Computed values

compound, space group, system, measured, theory, remark, result
KNa₃O₂, Pn-3m, -, -, SCAN, -, conduction-band effective mass 0.37 m_e
HgGa2, Fm-3m, -, -, GGA-PBE, doubtful, ⟨vF⟩ 11.33 10⁵ m/s
CSiVZr, P4/mmm, -, -, MACE-MPA-0 (machine-learned potential), -, volume 14 Å³/atom
YB6, Pm-3m, +1.5% biaxial strain in the (001) plane, -, r²SCAN, -, density of electronic states g(E) within roughly 0.2 eV on either side of the Fermi level 0.121 states/eV per atom; E_strained − E_unstrained 6.674 meV atom⁻¹; average in-plane stress (tensile positive) 7.071 GPa
rock-salt ScAs, Fm-3m, -, a = 5.46 Å (NaCl type), GGA-PBEsol, -, mass per unit volume 5.027 g/cm^3; ⟨dNN⟩ 2.705 Å; lattice parameter a 5.411 Å; ⟨d⟩ from the As site to its 6 NNs 2.705 Å
MgCu2, Fd-3m, -, volume = 14.42 Å³/atom (diffraction), MACE-MPA-0 (machine-learned potential), -, volume 15 Å³/atom
CdCN₂ (cadmium carbodiimide), R-3m, at a pressure of 10 GPa, -, HSE06@PBE, -, calculated smallest valence-to-conduction band gap at the same k-point 3.895 eV
anatase-type tin(IV) oxide, -, -, SnO2 (P42/mnm): volume = 11.91 Å³/atom (diffraction), GGA-PBEsol, -, volume 14 Å³/atom